Zr3GeO8 (P4/mmm) by DFT-LDA -> formation energy -3.13 eV/atom
ordered Sc0.5In0.5N (P4/nmm, no. 129) by AM05 -> calculated smallest direct gap 0.540 eV
AlSb (Immm, no. 71) by DFT (PBE) -> volume 23.2 Å³/atom; vs observed: AlSb (F-43m): volume = 28.86 Å³/atom (diffraction)
PtPdSi2 (Pmn21, no. 31), -1.2% [100] uniaxial strain by DFT (PBEsol) -> longest distance from Pd to its first shell of neighbours 2.891 Å, mean transverse strain 0.454 %
Pd6Ge2Si (P-62m, no. 189), ordered P-62m structure with 50% unlike-atom pairs by DFT (PBE) -> volume 15.1 Å³/atom
TaSiC2 (R3m) by DFT (PBEsol) -> volume 12.2 Å³/atom
ordered In0.5Ga0.5N (P3m1, no. 156) by DFT (PBEsol) -> elastic constant C33 308.7 GPa, elastic constant C44 59.84 GPa, Poisson's ratio (Hill average) 0.300, Vickers hardness (empirical estimate) 10.76 GPa, longitudinal speed of sound in a polycrystal 6.153 km/s, transverse speed of sound in a polycrystal 3.288 km/s
ordered Mg0.25Cd0.25Zn0.5O (Amm2, no. 38), +1.6% [010] uniaxial strain by vdW-DF-cx -> mean electron effective mass 0.18 m_e
SnZnSSe, isolated sheet, εyy = +2%, other strain components zero, y in-plane and ⊥ shortest lattice vector by HSE06 hybrid DFT (remark: doubtful) -> electron affinity 4.49 eV
GaSc4N5 (I4/m) by PET-MAD-S 1.6 (machine-learned potential) -> bulk modulus 198 GPa
Pb3SSeTe (Cm, no. 8) by DFT (PBE) -> mean distance from the Pb site to its first shell of neighbours 3.071 Å
VAsCl (P3m1, no. 156), +3% equibiaxial strain in (0001) by PBE+D3(BJ) -> volume 18.1 Å³/atom
VPtTe4 (P2/m) by PBE+D3(BJ) -> lattice constant a 5.638 Å, lattice constant b 3.838 Å, lattice constant c 6.850 Å, density 8.476 g/cm³, mean distance to the nearest neighbour 2.694 Å, β of the conventional cell 90.75 °
Ge2Y2Te5 (P-3m1) by DFT-LDA -> hole mass (harmonic mean over directions) 0.539 m_e
Ir6GeSi2 (P-62m) by DFT (PBE) -> volume 14.6 Å³/atom
VPtS2Se2 (P-3m1, no. 164) by revPBE -> net magnetic moment 0.18 μB/atom